Computed values

1. Cs2ZnSnTe2Se2 (C2): DFT-HSE06 theoretical band gap 2.25 eV
2. hexagonal RuI3 (P63/mcm), neutral antisite iodine on the ruthenium sublattice, 24-atom cell, I-rich growth conditions: HSE06+D3(BJ) (remark: doubtful: it includes the strain energy of another functional's geometry) defect formation energy -0.72 eV
3. BaTiSe3 (P3m1), (11-20) surface, 9.0 Å film: DFT-HSE06 theoretical band gap 1.51 eV; vs experiment: bulk BaTiSe3 (P31c): band gap 0.2 eV (lowest absorption edge in polarised infrared transmission)
4. trigonal Cu2AgRu (P3m1): DFT (LDA) density of states within about 0.2 eV of the Fermi level 0.831 states/eV per atom, mean Fermi velocity 4.053 10⁵ m/s, largest spin moment on one atom 0.000 μB
5. Sc2Pd5Al (Pbam), W substituting for Sc, 1 in 8: DFT-PBEsol density of states within about 0.4 eV of the Fermi level 0.661 states/eV per atom
6. L12 InNi3, ruthenium on the indium site, 25% Ru substitution: DFT-r2SCAN density of states within about 0.4 eV of the Fermi level 0.759 states/eV per atom, spin polarisation near the Fermi level -37.41 %, net spin moment of the cell 6.851 μB, largest spin moment on one atom 1.492 μB
7. monoclinic Zn6Cd3Se3AsTe5 (Cm), large pair separation: DFT-PBEsol (remark: doubtful: the reference from which the result counts may be unsound) interaction energy of the pair (negative for attraction) 0.020 eV
8. orthorhombic ZrP2O7(001) (Pnnm), 8.2 Å thick layer: HSE03 theoretical band gap 3.07 eV
9. ScHf2ZrN4 (P2/m), C substituting for N (next to 3 Hf, 1 Sc and 2 Zr), 1 in 16: DFT-HSE06 substitution energy 1.32 eV
10. tetragonal AlCu2Sc3 (P4/mmm): mTASK density of states within about 0.4 eV of the Fermi level 0.499 states/eV per atom
11. tetragonal TiHf2Mg2 (I4/mmm), neutral hafnium vacancy defect, 25-atom host supercell: GAM density of states within about 0.4 eV of the Fermi level 0.823 states/eV per atom
12. orthorhombic Sn3AlAu2Ag10 (Pmm2), near pair: DFT-r2SCAN shortest distance between the two Au atoms 2.873 Å
13. TaFePt2 (I4/mmm), (100) surface, 3.8 Å film: HISS theoretical band gap 0.00 eV
14. In2S3 (R-3c), Au substituting for In, 1 in 12: GW (G₀W₀@r2SCAN) theoretical widest gap near the Fermi level 1.146 eV, theoretical gap between filled and empty levels 1.146 eV; vs experiment: undoped In2S3 (β, I41/amd): band gap 2.0 eV
15. trigonal Al4Cu5Ni (P3m1): DFT-PBEsol lattice constant a 2.657 Å, lattice constant c 21.16 Å
16. MgZn2-type Ni2U(10-10), 12.6 Å thick layer: DFT-PBEsol work function 3.62 eV
17. orthorhombic Ti2As(001) (Pnma), 8.1 Å thick layer: r2SCAN+SOC work function 4.02 eV
18. hexagonal BiSrNa(10-10) (P-62m), 21.6 Å thick layer: PBEsol+D3(BJ) electron affinity 2.78 eV
19. orthorhombic FeSr2O3 (Immm): DFT-r2SCAN largest spin moment on one atom 3.478 μB; vs experiment: FeSr2O3 (phase not stated): ordered moment 3.1 μB (for Fe)
20. orthorhombic NbTaHf2O8 (Cmm2): DFT-r2SCAN density of states within about 0.4 eV of the Fermi level 0.558 states/eV per atom
21. Zr2InAl (I4/mmm), (100) surface, 6.5 Å film: DFT-HSE06 (remark: doubtful: it includes the strain energy of another functional's geometry) surface energy 1.52 J/m2
22. tetragonal MgBaPH (P4/nmm): LDA (VWN) theoretical band gap 1.40 eV
23. orthorhombic Si2CGe (Pmc21), neutral germanium vacancy defect (site 2 of 2), 32-atom host supercell: DFT-HSE06 density of states within about 0.4 eV of the Fermi level 0.083 states/eV per atom
24. tetragonal NbTa4C4(001) (I4/m), 6.7 Å thick layer: r2SCAN+SOC (remark: doubtful) density of states within about 0.2 eV of the Fermi level 0.364 states/eV per atom
25. PdBaTe, (110)-oriented film, film thickness ~11 Å, plane indexed on the ordered lattice: DFT-HSE06 ionization energy 3.72 eV
26. tetragonal AlCoGe (P4/nmm), silicon on the germanium site, 1 of 8 replaced: DFT-r2SCAN substitution energy -0.38 eV
27. Ti2GaN (P63/mmc), In substituting for Ti, 25% In: r2SCAN+D3(BJ)-ATM density of states within about 0.4 eV of the Fermi level 0.386 states/eV per atom
28. tetragonal Zr4Mg5 (I4/mmm): DFT-PBEsol bulk modulus 59 GPa
29. orthorhombic ZnLiCl3 (Cmc21), free-standing 2D crystal, 1-layer-thick film: DFT (LDA) mean electron mass 0.51 m_e
30. YIr2Si2 (P4/nmm), Zn substituting for Si (5-fold site), 12.5% Zn: DFT-PBEsol density of states within about 0.4 eV of the Fermi level 0.472 states/eV per atom
31. tetragonal Ga3NiBa(100) (I4mm), 4.4 Å thick layer: GAM density of states within about 0.2 eV of the Fermi level 0.916 states/eV per atom
32. tetragonal MnNb8(100) (I4/mmm), 4.8 Å thick layer: DFT-PBEsol work function 3.80 eV